Simulation summary

Within DFT-r2SCAN, intermetallic NbWNi6 [P4/mmm, No. 123] is found to have a volume per atom of 11.8 A^3/atom.
Hf5N4 [I4/m] was studied in DFT-r2SCAN, where its volume per atom equals 12.8 A^3/atom.
cobalt gallium germanide (CoGaGe2) [Cmcm, No. 63] was studied in DFT-r2SCAN, where its volume per atom equals 14.9 A^3/atom.
Y3Rh2Si3 [Cmcm] was studied in DFT-r2SCAN, where its volume per atom equals 19.1 A^3/atom.
Within DFT-r2SCAN, intermetallic HfMnFe4 [F-43m, No. 216] is found to have a volume per atom of 13.4 A^3/atom.
cesium copper scandium selenide (CsCu2Sc3Se6) [C2/m, No. 12] was studied in DFT-r2SCAN, where its volume per atom equals 24.4 A^3/atom.
copper indium tungsten oxide (CuInW2O8) [C2/c, No. 15] was studied in DFT-r2SCAN, where its volume per atom equals 11.6 A^3/atom. In the lab, it shows a volume of 11.68 Å³/atom (diffraction).
Within DFT-r2SCAN, niobium selenide (Nb5Se4) [I4/m, No. 87] is found to have a volume per atom of 18.9 A^3/atom.
Within DFT-r2SCAN, BaMg3GeAs [C2/m, No. 12] (spin-paired calculation) is found to have a volume per atom of 26.2 A^3/atom.
Within DFT-r2SCAN, Ga2(HPO3)3 [P63/m] is found to have a volume per atom of 11.7 A^3/atom. Measurements on Ga2(HPO3)3 (P63/m) find a volume of 11.55 Å³/atom (diffraction).
intermetallic Tm2Co2Al [Immm, No. 71] was studied in DFT-r2SCAN, where its volume per atom equals 17.8 A^3/atom.
Within r2SCAN+rVV10, Mo2C [Pbcn] is found to have a volume per atom of 12.3 A^3/atom.
manganese nickel germanide (MnNi3Ge2) [P21/m, No. 11] was studied in DFT-r2SCAN, where its volume per atom equals 12.6 A^3/atom.
Sc2Ge [Pnma] was studied in DFT-r2SCAN, where its volume per atom equals 20.1 A^3/atom.
T2-Ta5SiB2 was studied in DFT-r2SCAN, where its volume per atom equals 13.9 A^3/atom.
Within DFT-r2SCAN, zinc oxide (ZnO) is found to have a volume per atom of 11.8 A^3/atom. In the lab, it shows a volume of 11.90 Å³/atom (293 K, diffraction).
ScV2Ga4 [I4/mmm] was studied in DFT-r2SCAN, where its volume per atom equals 15.7 A^3/atom.
Within DFT-r2SCAN, intermetallic CaZn2Al4 [Cmmm, No. 65] is found to have a volume per atom of 18.2 A^3/atom.
Within DFT-r2SCAN, HfFeAl [Amm2] is found to have a volume per atom of 15.7 A^3/atom.
Within DFT-PBEsol, molybdenum iron phosphide (MoFeP) [Pnma, No. 62] is found to have a volume per atom of 11.8 A^3/atom.
Within r2SCAN+rVV10, indium phosphide (InP) is found to have a volume per atom of 25.5 A^3/atom. Experimentally, it has a volume of 25.41 Å³/atom (diffraction).
ThBC [P4122] was studied in r2SCAN+rVV10, where its volume per atom equals 15.1 A^3/atom.
Within DFT-r2SCAN, ordered CdSe0.25S0.75 [Pmn21, No. 31] is found to have a volume per atom of 26.2 A^3/atom.
hafnium aluminum carbide (Hf3AlC) [Cmcm, No. 63] was studied in DFT-r2SCAN, where its volume per atom equals 17.3 A^3/atom.